Q: What does r²SCAN give for BaZr2O5 (space group C2/m)?
A: The formation energy per atom is -3.56 eV per atom.

Task: estimate the PBEsol result for Li2AuBi (space group F-43m).
Answer: volume 18.8 Å^3/atom
Experiment gives Li2AuBi (F-43m) a volume of 18.38 Å³/atom (diffraction).

Q: What does r2SCAN+rVV10 give for CsNb3Te3 (space group P2_1/m) (without spin polarization)?
A: The computed E_gap is 0.00 eV.

Task: estimate the HSE06 result for Rb2KWO3F3 (space group Fmm2).
Answer: computed E_gap 4.94 eV

Q: What does r²SCAN give for K2Cd3Pb (space group P6_3/mmc)?
A: The computed E_gap is 0.00 eV.

Task: estimate the r2SCAN+rVV10 result for RbV2OTe2 (space group P4/mmm).
Answer: maximum local magnetic moment 1.65 μ_B, magnetic polarization J 0.00 T, magnitude of the spin polarisation P at the Fermi energy 0.0 % and E(lowest non-FM order) − E(FM) -192 meV per magnetic atom

Q: What does r²SCAN give for Ta4Os2Ge3 (space group Ima2)?
A: The net magnetization is 0.00 μB per atom.

Q: What does PBE give for TiH3 (space group Fm-3m)?
A: The formation energy per atom is -0.16 eV per atom.

Task: estimate the HSE06 result for Ba3Lu2O5Cl2 (space group I4/mmm).
Answer: computed E_gap 5.18 eV

Task: estimate the HSE06 result for K2Ti2O5 (space group P4/nmm).
Answer: computed E_gap 4.73 eV

Task: estimate the r²SCAN result for Sc2Nb2CuP4 (space group P-6m2).
Answer: net magnetization 0.00 μB per atom

Task: estimate the HSE06 result for half-Heusler ZrRhBi.
Answer: computed minimum direct band gap 1.81 eV

Q: What does r2SCAN+U give for FeNbBr6 (space group C2)?
A: The net magnetization is 0.38 μB per atom.

Task: estimate the r2SCAN+rVV10 result for Fe(OH)Cl2·H2O (space group P-1).
Answer: mass density 2.51 g/cm³, energy above the convex hull of competing phases 15 meV/atom and cohesive energy (E_coh) 3.69 eV per atom

Task: estimate the r²SCAN result for GdCu3Al2 (space group Cmmm).
Answer: volume 15.8 Å^3/atom

Q: What does r²SCAN give for KLaTcO4 (space group P4/nmm)?
A: The maximum local magnetic moment is 1.30 μ_B, the magnetic polarization J is 0.00 T and the E(lowest non-FM order) − E(FM) is -122 meV per magnetic atom.